Computed values

Mg5Ag in P-62m | OFR2 | DOS within ~0.4 eV of EF: 0.295 states/eV per atom
Pd2PtMg3 in P4/mmm | BEEF-vdW | DOS within ~0.4 eV of EF: 0.306 states/eV per atom
ordered Y3MgAl0.5In1.5 in I4mm, at the lattice parameters of Y6Zn2AlIn3 | HSE06 | DOS within ~0.4 eV of EF: 0.449 states/eV per atom
ordered Ta0.25Nb0.75W0.5Mo0.5 in I4mm | LDA | DOS within ~0.4 eV of EF: 0.696 states/eV per atom
NbTa5C3 in Cm | LAK | DOS within ~0.4 eV of EF: 0.346 states/eV per atom
ordered TaSnS3.5Se0.5 in P3m1 | HSE06 | DOS within ~0.4 eV of EF: 0.256 states/eV per atom
FeSc5S6 in P-31m | PBEsol (remark: not the ground state) | DOS within ~0.4 eV of EF: 0.565 states/eV per atom | DOS spin polarization near EF: -27.21 % | polycrystalline shear modulus in the Voigt-Reuss-Hill approximation: 59.62 GPa | E_VRH: 150.4 GPa | single-crystal elastic constant C11: 154.8 GPa | single-crystal elastic constant C12: 55.92 GPa
ZrTaSi2Te2 in Imma | rVV10 | DOS within ~0.4 eV of EF: 0.338 states/eV per atom | polycrystalline shear modulus in the Voigt-Reuss-Hill approximation: 34.34 GPa | E_VRH: 85.33 GPa | highest Γ-point phonon frequency of the simulation cell: 364.8 cm-1 | energy of mixing ΔE_mix (reference states: TaSiTe and ZrSiTe, both in space group P4/nmm): 4.043 meV atom⁻¹ | VRH Poisson's ratio: 0.242
Ga4Mn in Im-3m, +2% biaxial strain parallel to (001) | r2SCAN | DOS within ~0.4 eV of EF: 0.256 states/eV per atom | highest Γ-point phonon frequency of the simulation cell: 324.6 cm-1 | max. atomic spin moment ms: 2.121 Bohr magnetons | strain energy per atom: 7.363 meV atom⁻¹ | avg. in-plane stress (+ = tension): 3.305 GPa; vs lab value: unstrained Ga4Mn (cubic PtHg4 type, Im-3m): ordered moment = 0.8 μB (for Mn, 1.5 K, neutron powder diffraction)
AlRuIrTa in R3m | AM05 | DOS within ~0.4 eV of EF: 0.894 states/eV per atom
SnPbGe3Si3 in Pm | PBEsol | DOS within ~0.4 eV of EF: 0.111 states/eV per atom | polycrystalline shear modulus in the Voigt-Reuss-Hill approximation: 36.72 GPa | E_VRH: 91.94 GPa | highest Γ-point phonon frequency of the simulation cell: 386.0 cm-1 | energy of mixing ΔE_mix (reference states: Sn2Ge3Si3 and Pb2Ge3Si3, both in space group Pm): -0.799 meV atom⁻¹ | VRH Poisson's ratio: 0.252
BeRuTi2 in P4/mmm | r2SCAN | DOS within ~0.4 eV of EF: 0.408 states/eV per atom
ordered Si3Mo0.5W0.5Co2 in I4/mmm | PBEsol+SOC | DOS within ~0.4 eV of EF: 0.729 states/eV per atom
Hf2GeAs3 in P-4m2 | HISS (remark: doubtful) | DOS within ~0.4 eV of EF: 0.300 states/eV per atom
SnTi2AsTe2 in P-4m2 | r2SCAN+D3(BJ) | DOS within ~0.4 eV of EF: 0.581 states/eV per atom | highest Γ-point phonon frequency of the simulation cell: 262.9 cm-1
NaCl-type mercuric oxide | r2SCAN+SOC | DOS within ~0.4 eV of EF: 0.354 states/eV per atom